{"formula": "HfSn4S6Se4", "sg": "P3m1", "case": "+0.75% biaxial strain in the (0001) plane", "xc": "PET-OMat-S+D3(BJ) (machine-learned potential)", "strain-induced change in total energy [meV atom⁻¹]": 1.148, "average in-plane normal stress (+ tensile, − compressive) [GPa]": 1.018}
{"formula": "CdY2Ag", "sg": "P4/mmm, No. 123", "case": "-1.2% biaxial strain in the (001) plane", "xc": "HSE06", "calculated band-gap energy [eV]": 0.00}
{"formula": "RbIF6", "sg": "R-3m", "xc": "HSE06", "calculated band-gap energy [eV]": 5.23}
{"formula": "CuBC4N4", "sg": "P-43m", "case": "-1.2% biaxial strain in the (111) plane", "xc": "r2SCAN+D3(BJ)", "static ε_r": 3.3}
{"formula": "MgCd4Se2Te3", "sg": "R3m, No. 160", "case": "at 4 GPa", "xc": "r2SCAN", "min. optical phonon freq. at Γ (imag. as negative) [1/cm]": 17.26}
{"formula": "Ba2Ag2SnAs", "sg": "P-6m2, No. 187", "xc": "PBEsol", "ρλ product along [001] [10⁻¹⁶ Ω m²]": 153.7}
{"formula": "W2VB4", "sg": "Immm, No. 71", "xc": "HSE06", "calculated band-gap energy [eV]": 0.00}
{"formula": "Cu2HgPbTe4", "sg": "I-42m, No. 121", "xc": "r2SCAN", "volume [Å³ per atom]": 31.2}
{"formula": "BaPdGe3", "sg": "I4mm", "case": "at 0.5 GPa", "xc": "r2SCAN", "density of states within about 0.2 eV of the Fermi energy [states/eV per atom]": 0.381}
{"formula": "Cu2CdSiS4", "sg": "Pmn2_1, No. 31", "xc": "HSE06", "calculated min. direct gap [eV]": 2.340, "expt.": "optical gap 2.52 eV (at an unstated temperature, by diffuse reflectance spectroscopy)"}
{"formula": "LaRu", "sg": "P63/mmc", "xc": "r2SCAN", "formation energy from the elements [eV atom⁻¹]": -0.26}
{"formula": "LaAgZnAl2", "sg": "I-4m2", "xc": "SOGGA", "density of states within about 0.2 eV of the Fermi energy [states/eV per atom]": 0.413}
{"formula": "Y3AlN", "sg": "Pm-3m, No. 221", "xc": "PBEsol", "bulk modulus K [GPa]": 95}
{"formula": "Ti6HfAl", "sg": "P-6m2, No. 187", "case": "+1% biaxial strain in the (0001) plane", "xc": "PET-OMat-S (machine-learned potential)", "remark": "without LO-TO splitting", "maximum zone-center phonon frequency (no LO-TO splitting) [1/cm]": 256}
{"formula": "Co4Pd", "sg": "Immm, No. 71", "xc": "PET-OMat-S (machine-learned potential)", "min. optical phonon freq. at Γ (imag. as negative) [1/cm]": 100.3}
{"formula": "ZrNbVN3", "sg": "Cm, No. 8", "case": "on the lattice of TaNbVN3", "xc": "LDA", "calculated band-gap energy [eV]": 0.00}
{"formula": "Ga3AlP2As2", "sg": "R3m, No. 160", "case": "+1% biaxial strain in the (11-20) plane", "xc": "r2SCAN", "static ε_r": 11.9}
{"formula": "GaAl3N4", "sg": "R3m, No. 160", "case": "-1% biaxial strain in the (0001) plane", "xc": "PBEsol on HSE06 bands with spin–orbit coupling", "electron mobility averaged over all directions at 300 K [cm² V⁻¹ s⁻¹]": 511.2, "directionally averaged electron mobility in the plane of the applied strain at T = 300 K [cm² V⁻¹ s⁻¹]": 496.9, "μ_e at 300 K (⊥ strained plane) [cm² V⁻¹ s⁻¹]": 539.8, "directionally averaged hole mobility at 300 K [cm² V⁻¹ s⁻¹]": 30.28, "μ_p (∥ strained plane, avg., 300 K) [cm² V⁻¹ s⁻¹]": 45.38, "out-of-plane hole mobility at 300 K (normal to the strain plane) [cm² V⁻¹ s⁻¹]": 0.089, "expt.": "Al0.75Ga0.25N (alloy, P63mc): electron mobility 26 cm²/(V s) (film, 5.6e+18 carriers per cm³, n-type, Si-doped)"}
{"formula": "CoAsS", "sg": "P2_13, No. 198", "xc": "HSE06", "calculated min. direct gap [eV]": 2.063}
{"formula": "LaTi2Mn3", "sg": "P4/mmm, No. 123", "xc": "r2SCAN", "remark": "doubtful", "bulk modulus K [GPa]": 55}
{"formula": "Ag2Au2TeSe", "sg": "Cmm2, No. 35", "xc": "r2SCAN+D3(BJ)", "volume [Å³ per atom]": 25.3}
{"formula": "Mg7ZnO8", "sg": "R-3m, No. 166", "xc": "PBEsol", "formation energy from the elements [eV atom⁻¹]": -2.64}
{"formula": "BCl3", "sg": "P63/m", "case": "at 1 GPa", "xc": "PET-OMat-S+D3(BJ) (machine-learned potential)", "min. optical phonon freq. at Γ (imag. as negative) [1/cm]": 41.41}
{"formula": "Ca2AlGeP", "sg": "P2_1/m, No. 11", "xc": "PBEsol", "G_VRH [GPa]": 26.59, "VRH-averaged elastic modulus E [GPa]": 68.29, "Poisson's ratio (Voigt–Reuss–Hill average)": 0.284, "polycrystalline longitudinal elastic wave velocity v_l [km/s]": 5.408, "v_t (polycrystal) [km/s]": 2.970, "Debye characteristic temperature from elastic data [K]": 345.5}